DFT results

## mercury(I) tellurite (Pma2, No. 28), external pressure of 0.5 GPa
MACE-MPA-0+D3(BJ) (machine-learned potential) results
remark: doubtful: it relaxed to a cell whose proportions differ from the given one's by over 8%
atomic volume: 18.4 Å^3/atom
experimental value: Hg2TeO3 (Pma2) at ambient pressure: volume = 19.69 Å³/atom (diffraction)

## GeSi3 (R3m)
PET-OMat-S (machine-learned potential) results
atomic volume: 21.1 Å^3/atom

## CO₆SiSr₂ (R32, No. 155), under biaxial strain of +1% in the (0001) plane
PET-OMat-S (machine-learned potential) results
atomic volume: 15.9 Å^3/atom

## bismuth telluride (R-3m, No. 166), under biaxial strain of +1% in the (0001) plane
GFN1-xTB (tight binding) results
atomic volume: 30.4 Å^3/atom
experimental value: unstrained Bi2Te3 (R-3m): volume = 33.95 Å³/atom (diffraction)

## Mg2AsCl (P3m1), +1.2% biaxial strain in the (0001) plane
PBE results
atomic volume: 24.0 Å^3/atom

## cupric oxide (P4₂/mmc, No. 131)
AM05 results
atomic volume: 10.8 Å^3/atom
experimental value: CuO (C2/c): volume = 10.11 Å³/atom (diffraction)

## SnGe (P63mc), -1.2% uniaxial strain along [0001]
MACE-MPA-0 (machine-learned potential) results
atomic volume: 28.5 Å^3/atom

## high quartz (silica), under uniaxial strain of +1.5% in the [1-100] direction
BKS (force field) results
atomic volume: 13.9 Å^3/atom
experimental value: unstrained SiO2 (P6222): volume = 13.23 Å³/atom (diffraction)

## paraelectric lithium niobate
SevenNet-l3i5+D3(BJ) (machine-learned potential) results
atomic volume: 10.9 Å^3/atom
experimental value: volume = 10.29 Å³/atom (diffraction)

## BrCd₄PTe₂ (Pmm2, No. 25)
PBE results
atomic volume: 34.0 Å^3/atom

## tungsten diarsenide (P6₃/mmc, No. 194)
PBE results
atomic volume: 19.7 Å^3/atom

## MoSi₄Ti (F222, No. 22)
PET-OMat-S (machine-learned potential) results
atomic volume: 13.8 Å^3/atom

## wurtzite GeC (P63mc), at 3 GPa
WC results
atomic volume: 11.9 Å^3/atom

## MnTeO3 (Pnma)
PBE+U results
atomic volume: 13.5 Å^3/atom

## CNNb₂ (P4/mmm, No. 123)
PET-OMAD-S (machine-learned potential) results
atomic volume: 10.7 Å^3/atom

## ordered PtGe₀.₅Si₀.₅ (Pmc2₁, No. 26), under uniaxial strain of -4.5% in the [010] direction
PET-OMat-S (machine-learned potential) results
atomic volume: 15.9 Å^3/atom

## MoS₈TiW₂ (P3m1, No. 156)
GFN1-xTB (tight binding) results
atomic volume: 17.1 Å^3/atom

## MgPb₃ (Pm-3m, No. 221)
PBEsol results
atomic volume: 27.8 Å^3/atom

## ordered MgS₀.₂₅Se₀.₇₅ (R3m, No. 160)
PBE results
atomic volume: 25.9 Å^3/atom

## FeKSSe (Cc, No. 9), under biaxial strain of +1.2% in the (001) plane
PBEsol results
remark: not the ground state
atomic volume: 24.5 Å^3/atom

## Fe₃Mn₂Ni₅ (P2/m, No. 10)
PBE results
atomic volume: 11.7 Å^3/atom

## ordered Hf₀.₅Ti₀.₅N (C2/m, No. 12), under biaxial strain of +3% in the (100) plane
PBEsol results
atomic volume: 10.8 Å^3/atom

## BaHg (Pm-3m), +1% biaxial strain in the (001) plane
PET-OMat-S (machine-learned potential) results
atomic volume: 38.2 Å^3/atom

## ordered In₀.₅Ga₀.₂₅Al₀.₂₅N (I-4, No. 82)
MACE-MPA-0 (machine-learned potential) results
atomic volume: 13.3 Å^3/atom